formula; symmetry; system; theory; remark; result; experiment
tetragonal RhIrFe2Ti4; P4/mmm; -; GGA-PBEsol; -; "average DOS within approximately ±0.2 eV of the Fermi level 0.779 states/eV per atom; spin polarization around the Fermi energy 43.52 %; maximum spin magnetic moment on a single atom 1.105 Bohr magnetons"; -
tetragonal Pd9CoFe2; P4/mmm; under +4.5% shear between [001] and [100]; r2SCAN meta-GGA; -; magnetic moment per atom 1.0 μ_B/atom; -
rhombohedral Ti2Al3Ta2; R-3m; -; HSE06 hybrid DFT; without LO-TO splitting; ω_max(Γ) 326 cm^-1; -
monoclinic C7H8S; P21; biaxially strained by +2.4% in the (010) plane; r2SCAN+D3(BJ); -; "lattice constant a 5.617 Å; unit-cell parameter b 4.693 Å; unit-cell edge length c 12.75 Å; density 1.236 g/cm^3; average nearest-neighbor distance ⟨dNN⟩ 1.137 Å; shortest bond length from H to its first coordination sphere 1.082 Å"; -
monoclinic CeAs5; P21/m; -; HSE06 hybrid DFT; -; magnetic moment per atom 0.2 μ_B/atom; -
monoclinic TiZr2Te6; C2/m; -; r2SCAN+D3(BJ); doubtful: it includes the strain energy of another functional's geometry; heat of formation -1.0 eV per atom; -
orthorhombic Sn4Ag; Ccce; -; HSE06 hybrid DFT; doubtful; average DOS within approximately ±0.2 eV of the Fermi level 0.401 states/eV per atom; -
WMoP2As2; Cm; +0.75% biaxial strain in the (010) plane; r2SCAN meta-GGA; -; cell volume per atom 16 Å³ per atom; -
monoclinic GaNaP; C2/m; -; GGA-PBEsol; without LO-TO splitting; ω_max(Γ) 320 cm^-1; -
hexagonal AlW4GeC2; P-6m2; -; PET-OMat-S (machine-learned potential); -; bulk elastic modulus 206 GPa; -
monoclinic KCN; Cc; at 2 GPa; DD-PBE0; -; theoretical electronic band gap 9.4 eV; -
orthorhombic Mg2AsN3; Cmc21; under +1.12% shear between [100] and [001]; GGA-PBEsol; -; "median ħω of optical transitions 7.494 eV; strain energy 0.370 meV per atom; shearing stress 0.876 GPa"; -
gamma-SeO2; -; under +3.6% shear between [001] and [100]; rev-vdW-DF2; -; "hole eff. mass (directional harmonic avg.) 2.745 m₀; strain energy 0.437 meV per atom; shearing stress 0.276 GPa"; -
T1-phase NaNbO3; Cmcm; -; GGA-PBEsol; -; cell volume per atom 12 Å³ per atom; NaNbO3 (Pbcm): volume 11.88 Å³/atom (diffraction)
orthorhombic Ga3Al3Mn2; C222; -; PBEsol+DMFT; -; "highest long-lived on-site d-electron moment in the paramagnetic (PM) phase 1.796 Bohr magnetons; largest unscreened (instantaneous) d-shell local moment 2.481 Bohr magnetons"; -
B2 AuTi; Pm-3m; at 7.5 GPa; LDA (VWN); -; "average DOS within approximately ±0.2 eV of the Fermi level 1.735 states/eV per atom; Fermi velocity averaged over the Fermi surface 2.670 10⁵ m/s; maximum spin magnetic moment on a single atom 0.001 Bohr magnetons"; AuTi (Pmma): ordered moment 0.15 μB (for Ti, at 2 K, by neutron diffraction, on a polycrystal)
tetragonal VGeO4; I41md; -; r2SCAN meta-GGA; -; "lattice constant a 6.234 Å; unit-cell edge length c 5.897 Å; density 5.437 g/cm^3; average nearest-neighbor distance ⟨dNN⟩ 1.879 Å"; -
cubic CaH2; Fm-3m; -; PET-MAD-S 1.6 (machine-learned potential); -; heat of formation -0.6 eV per atom; CaH2 (Pnma): formation enthalpy -195 kJ/mol (single crystal, 298 K)
ZnSnSe2; -; sheet, under an in-plane biaxial strain of +3.6%; GGA-PBEsol; -; "strain energy 19.27 meV per atom; avg. in-plane σ2D (tension > 0) 2.480 N/m"; -
rhombohedral CsBrF6; R-3m; uniaxial strain ε = +3% along [0001]; GGA-PBEsol; doubtful; hole eff. mass (directional harmonic avg.) 6.112 m₀; -
Ba4Ge3O10; I4/mmm; -; r2SCAN meta-GGA; -; "lattice constant a 3.948 Å; unit-cell edge length c 28.76 Å; density 6.870 g/cm^3; average nearest-neighbor distance ⟨dNN⟩ 2.128 Å"; -
monoclinic OsCe2LiO6; P21/c; -; r2SCAN meta-GGA; doubtful: it includes the strain energy of another functional's geometry; heat of formation -2.8 eV per atom; -
trigonal BiGaSe2Te; P3m1; -; rev-vdW-DF2; -; cell volume per atom 27 Å³ per atom; -
tetragonal Pd5Ti3; P4/mmm; -; GGA-PBEsol; -; cell volume per atom 15 Å³ per atom; -
rhombohedral C5N4; R3c; biaxially strained by +1% in the (11-20) plane; rev-vdW-DF2; -; cell volume per atom 14 Å³ per atom; -
tetragonal GaPu3; P4mm; -; PET-OMat-S (machine-learned potential); -; "second-order elastic constant C44 49.84 GPa; largest normal-mode wavenumber at the simulation cell's Brillouin-zone center 173.3 cm^-1; isotropic Poisson ratio (VRH) 0.222; polycrystalline longitudinal elastic wave velocity vl 2.479 km/s; transverse acoustic velocity vT in polycrystalline form 1.482 km/s; θD^el 177.1 K"; -
In2Ga3As3Sb2; R3m; +1.5% uniaxial strain along [0001], other dimensions held; r2SCAN meta-GGA; -; "average nearest-neighbor distance ⟨dNN⟩ 2.577 Å; shortest bond length from Sb to its first coordination sphere 2.641 Å; longest Sb–X distance (X = first-shell neighbor) 2.832 Å"; -
cubic Ni2Ta; Fd-3m; -; SevenNet-l3i5 (machine-learned potential); -; bulk elastic modulus 238 GPa; -
cubic NiKCl3; Pm-3m; keeping the KHgCl3 lattice; HSE06 hybrid DFT; -; "isotropic Poisson ratio (VRH) 0.180; polycrystalline longitudinal elastic wave velocity vl 3.057 km/s; transverse acoustic velocity vT in polycrystalline form 1.909 km/s; θD^el 202.7 K"; -
orthorhombic AlIrRh; Fmmm; -; OFR2; doubtful: it includes the strain energy of another functional's geometry; heat of formation -0.3 eV per atom; -
monoclinic CuAg4Co3; P2/m; biaxially strained by +1% in the (001) plane; GGA-PBEsol; -; "longest Co–X distance (X = first-shell neighbor) 2.841 Å; out-of-plane strain normal to (001) -0.798 %"; -
monoclinic Ga3Co6Fe; P21/m; under uniaxial strain of +3% in the [100] direction, other dimensions fixed; HSE06 hybrid DFT; -; magnetic moment per atom 1.2 μ_B/atom; -